Ti2SnO6 (C222)
functional: PBE+U
remark: doubtful
CBM effective mass: 2.16 m_0

TiNbAl2 (Pmmm)
functional: PBEsol
DOS near E_F (about ±0.2 eV): 0.661 states/eV per atom
mean Fermi velocity ⟨v_F⟩: 3.886 10⁵ m/s

Heusler TiNi2Ga (Fm-3m)
functional: rev-vdW-DF2
DOS near E_F (about ±0.2 eV): 0.851 states/eV per atom
mean Fermi velocity ⟨v_F⟩: 2.848 10⁵ m/s

C11b MoSi2, +1% biaxial strain in the (110) plane
functional: AM05
DOS near E_F (about ±0.2 eV): 0.092 states/eV per atom

copper indium selenide CuInSe2 (R3m), -1.5% biaxial strain in the (10-10) plane
functional: PBE
cell length c: 20.09 Å
mass per unit volume: 5.581 g/cm³
⟨d_NN⟩: 2.487 Å
minimum distance from Cu to its nearest neighbors: 2.427 Å
d_max from Cu to its first coordination shell: 2.537 Å
strain along the (10-10) plane normal: 1.363 %
observed: unstrained CuInSe2 (chalcopyrite, I-42d): density = 5.77 g/cm³

SrVSiO5 (C2/c)
functional: PBE+U
ΔE_f: -3.1 eV per atom

indium aluminum antimonide InAlSb2 (P3m1)
functional: PBEsol
mass per unit volume: 5.022 g/cm³
⟨d_NN⟩: 2.710 Å
unit-cell parameter a: 4.469 Å
cell length c: 7.366 Å
average distance from the Al site to its 4 nearest neighbors: 2.701 Å

AlBSb2 (R3m)
functional: LDA
DOS near E_F (about ±0.2 eV): 0.042 states/eV per atom

Ni-Cu-Al compound NiCu2Al3 (P4/mmm)
functional: PBEsol
DOS near E_F (about ±0.2 eV): 0.224 states/eV per atom

PBr3 (P6_3)
functional: LDA
remark: doubtful: it includes the strain energy of another functional's geometry
ΔE_f: -0.6 eV per atom

YVO2Se2 (P-4m2), at 6 GPa
functional: PBE
unit-cell parameter a: 3.557 Å
cell length c: 8.515 Å
mass per unit volume: 5.084 g/cm³
⟨d_NN⟩: 2.218 Å
minimum distance from O to its nearest neighbors: 2.125 Å
d_max from O to its first coordination shell: 2.125 Å

Sr2ZrTiO6 (I4/m)
functional: PBEsol
mean atomic volume: 13 Å^3/atom

NaCl-type CeSb
functional: PBE
remark: doubtful
DOS near E_F (about ±0.2 eV): 3.502 states/eV per atom
degree of spin polarisation around E_F: 87.50 %

quartz-type BeF2 (P3_121)
functional: SevenNet-l3i5 (machine-learned potential)
lowest zone-center optical phonon frequency (negative if imaginary): 88.20 1/cm

barium niobium oxide Ba2Nb2O7 (Cmc2_1)
functional: PBEsol
mass per unit volume: 5.949 g/cm³
⟨d_NN⟩: 2.042 Å
unit-cell parameter a: 4.025 Å
b: 27.06 Å
cell length c: 5.868 Å
mean first-shell distance ⟨R⟩ for the Ba site: 2.792 Å

strontium hafnium lead oxide Sr2HfPbO6 (P4/mmm)
functional: PBEsol
mass per unit volume: 7.561 g/cm³
⟨d_NN⟩: 2.237 Å
unit-cell parameter a: 4.167 Å
cell length c: 8.308 Å
average distance from the Pb site to its 6 nearest neighbors: 2.096 Å

GeSnO2 (Imma)
functional: PBE
mean atomic volume: 17 Å^3/atom

Au (Fm-3m)
functional: EAM (force field)
mean atomic volume: 17 Å^3/atom
observed: volume = 16.96 Å³/atom (diffraction)

V4C3N (Pm-3m)
functional: r²SCAN
DOS near E_F (about ±0.2 eV): 0.589 states/eV per atom

vanadium niobium selenide VNbSe4 (Cmmm)
functional: revPBE
DOS near E_F (about ±0.2 eV): 0.738 states/eV per atom
degree of spin polarisation around E_F: 75.36 %
maximum local spin moment: 1.901 μ_B

MgTe (P6422)
functional: MACE-MPA-0 (machine-learned potential)
remark: without LO-TO splitting
highest Γ-point phonon frequency: 282 1/cm

cadmium tin oxide CdSn3O4 (Cm)
functional: PBE
average distance from the Sn site to its 4 nearest neighbors: 2.404 Å

Rh-Co-Au compound RhCoAu2 (C2/m)
functional: SevenNet-l3i5 (machine-learned potential)
ΔE_f: 0.2 eV per atom

TaAsO5 (Pnma)
functional: PET-MAD-S 1.6 (machine-learned potential)
mean atomic volume: 16 Å^3/atom